Calculated properties

| Formula | Space group | Theory | Result | lab value |
|---|---|---|---|---|
| Ca6PtO8 | Fm-3m | r2SCAN | hole conductivity effective mass (directional harmonic mean) 2.100 m₀ | - |
| Al2Cu | Pmmm, no. 47 | LDA | volume 14 A^3/atom | Al2Cu (I4/mcm): volume 14.96 Å³/atom (diffraction) |